compound  space group  system  expt.  method  computed lowest direct bandgap [eV]
Ca2ZnSi2O7  P-421m  -  -  PBE0  7.00
wurtzite ZnS  P63mc  on the r2SCAN structure  band gap = 3.91 eV (2H, 2 K, gap at Gamma)  r2SCAN with spin-orbit coupling  2.76
nickel thiophosphate  C2/m  -  band gap = 1.6 eV (monoclinic, approximate)  rVV10  0.83
chalcopyrite copper indium sulfide  -  r²SCAN-relaxed geometry  band gap = 1.53 eV (chalcopyrite, single crystal, 300 K, spectroscopic ellipsometry)  an optimally tuned hybrid with spin-orbit coupling  1.26